Calculated properties

## orthorhombic Am2Pd2Zn (Immm, orthorhombic)
r2SCAN results
electronic density of states N(E_F) with SO coupling: 1.08 per eV per atom

## Th3As4 (I-43d)
r2SCAN results
r2SCAN gap without SOC: 0.53 eV
experiment: band gap = 0.39 eV (experimental value quoted from Schoenes et al.)

## tetragonal Rh2CuIn (P4/mmm, tetragonal)
r2SCAN results
V/N: 14.6 Å³ per atom

## orthorhombic Mg3PdIn2 (Cmmm, orthorhombic)
r2SCAN results
absorptive part of the interband relative permittivity at 0.5 eV: 133
absorptive part of the interband relative permittivity at 0.75 eV: 71
absorptive part of the interband relative permittivity at 1 eV: 47
absorptive part of the interband relative permittivity at 1.25 eV: 35
absorptive part of the interband relative permittivity at 1.5 eV: 21
absorptive part of the interband relative permittivity at 2 eV: 15